{"compound": "K2AgGaCl6", "space_group": "No. 225", "method": "r²SCAN+D3(BJ)", "theoretical Eg^dir [eV]": 1.183}
{"compound": "HgZnSb", "space_group": "No. 129", "system": "lattice fixed to that of NaZnSb", "method": "PBE", "remark": "without LO-TO splitting", "highest phonon wavenumber at q = 0 (without LO–TO splitting) [1/cm]": 131}
{"compound": "ordered Zr0.5Ti4.5Ge3", "space_group": "No. 38", "method": "PBEsol", "heat of formation [eV atom⁻¹]": -0.78}
{"compound": "ordered Sc0.5Ga0.5N", "space_group": "No. 115", "method": "GW (G₀W₀@PBE)", "theoretical band-gap energy [eV]": 2.65}
{"compound": "PdTe2", "space_group": "P-3m1", "system": "-3% biaxial strain in the (0001) plane, other dimensions held", "method": "PET-OMAD-S (machine-learned potential)", "remark": "without LO-TO splitting", "highest phonon wavenumber at q = 0 (without LO–TO splitting) [1/cm]": 196}
{"compound": "Al3Sb2As", "space_group": "No. 156", "method": "SevenNet-0 (machine-learned potential)", "remark": "without LO-TO splitting", "highest phonon wavenumber at q = 0 (without LO–TO splitting) [1/cm]": 311}
{"compound": "Mn2SnS4", "space_group": "No. 65", "system": "(001) plane strained biaxially by -2.4%", "method": "PBEsol", "magnetic moment [μB per atom]": 0.00}
{"compound": "fcc Ni", "system": "in the ferromagnetic phase", "method": "PBE", "volume [Å³ per atom]": 10.9, "expt.": "Ni (Fm-3m): volume = 10.94 Å³/atom (diffraction)"}